- ordered In0.5Ga0.5N in R-3m, no. 166, (010) facet, 9.5 Å thick film: PBEsol work function Φ 4.65 eV
- MoTi3N2 in Imm2, no. 44, (010) facet, 8.3 Å thick film: r²SCAN work function Φ 3.58 eV
- PdIrSi2 in Pmn2_1, no. 31, (100) facet, 8.7 Å thick film: PBE work function Φ 4.80 eV
- Sn2AsI in R-3m, no. 166, (11-20) facet, 6.4 Å thick film: LDA work function Φ 4.56 eV
- iron tetraboride in Pnnm, no. 58, (001) facet, 6.0 Å thick film: LDA (remark: doubtful) work function Φ 5.69 eV
- NiCoGeSi in Pmn2_1, no. 31, (010) facet, 10.5 Å thick film: r²SCAN work function Φ 4.75 eV
- SrAl4 in I4/mmm, (100) surface, 8.9 Å film: PBE+D3(BJ) work function Φ 3.93 eV; vs observed: SrAl4 (body-centred tetragonal, I4/mmm): work function 3.05 eV (film, (001) face, UPS secondary electron cutoff)
- Ni2MnGa, (100) film, about 8 Å thick ({110} on the underlying tetragonal axes), with Re for the outermost Mn: PBEsol work function Φ 4.99 eV
- TiHfN in Pmn2_1, no. 31, (100) facet, 6.3 Å thick film: PBE work function Φ 3.22 eV
- ordered ZrSi0.5Ge0.5 in Pmn2_1, no. 31, (100) facet, 5.7 Å thick film: LDA work function Φ 3.99 eV
- WNb in Cmme, no. 67, (010) facet, 9.1 Å thick film: WC work function Φ 4.69 eV
- graphite (C) in P63/mmc, sheet, 3 layers: rVV10 (remark: doubtful) work function Φ 4.35 eV; vs observed: C (graphene, P63/mmc): work function 4.6 eV (monolayer)